Simulation summary

When NbWTa$_{2}$Si$_{4}$ (Pmm2) is calculated with BEEF-vdW, the density of electronic states g(E) within roughly 0.2 eV on either side of the Fermi level is 0.476 states/eV per atom. When Ba$_{2}$TiMnSe$_{6}$ (P-3m1) (+1.5% biaxial strain in the (0001) plane) is calculated with SCAN (remark: not the ground state), the density of electronic states g(E) within roughly 0.2 eV on either side of the Fermi level is 0.184 states/eV per atom, the spin polarisation near the Fermi level is 28.05 % and the maximum spin magnetic moment on a single atom is 3.244 μ_B. We ran OFR2 on MnCo$_{3}$ (Pm-3m) and found that its density of electronic states g(E) within roughly 0.2 eV on either side of the Fermi level is 1.558 states/eV per atom, its average v$_{F}$ is 2.483 10⁵ m/s, its spin polarisation near the Fermi level is -0.71 % and its maximum spin magnetic moment on a single atom is 2.188 μ_B. In experiments on Co0.75Mn0.25 (alloy, Fm-3m), the ordered moment is 0.6 μB (for Co, average moment). When HfV$_{2}$WN$_{4}$ (Pmm2) (on the lattice of HfNb2WN4) is calculated with r²SCAN+rVV10, the density of electronic states g(E) within roughly 0.2 eV on either side of the Fermi level is 0.333 states/eV per atom. We ran LDA on SiGe$_{4}$C (P3m1) and found that its density of electronic states g(E) within roughly 0.2 eV on either side of the Fermi level is 0.075 states/eV per atom. When TaCuSn (P6$_{3}$/mmc) is calculated with HSE06, the density of electronic states g(E) within roughly 0.2 eV on either side of the Fermi level is 0.575 states/eV per atom. We ran r²SCAN on CMo$_{2}$ (P-3m1) (+1.5% biaxial strain in the (10-10) plane) and found that its density of electronic states g(E) within roughly 0.2 eV on either side of the Fermi level is 0.491 states/eV per atom, its average v$_{F}$ is 6.261 10⁵ m/s, its E$_{strained}$ − E$_{unstrained}$ is 9.673 meV per atom and its average in-plane stress (σ$_{xx}$ + σ$_{yy}$)/2 (tensile > 0) is 8.092 GPa. When Pd$_{5}$Cu (P-62m) is calculated with PBEsol (remark: doubtful), the density of electronic states g(E) within roughly 0.2 eV on either side of the Fermi level is 1.856 states/eV per atom. We ran HSEsol on FeB-type LaSi and found that its density of electronic states g(E) within roughly 0.2 eV on either side of the Fermi level is 0.704 states/eV per atom. When AlB3N3Sb (R3m) is calculated with r²SCAN, the density of electronic states g(E) within roughly 0.2 eV on either side of the Fermi level is 0.144 states/eV per atom. When SnMoS$_{4}$ (Cm) (+4.5% biaxial strain in the (100) plane) is calculated with r²SCAN+rVV10 (remark: doubtful: this method may have relaxed the cell to another structure than the given one), the density of electronic states g(E) within roughly 0.2 eV on either side of the Fermi level is 0.245 states/eV per atom, the E$_{strained}$ − E$_{unstrained}$ is 33.06 meV per atom and the average in-plane stress (σ$_{xx}$ + σ$_{yy}$)/2 (tensile > 0) is 5.029 GPa. When Hf$_{2}$NSe (P6$_{3}$/mmc) is calculated with BLYP, the density of electronic states g(E) within roughly 0.2 eV on either side of the Fermi level is 0.431 states/eV per atom.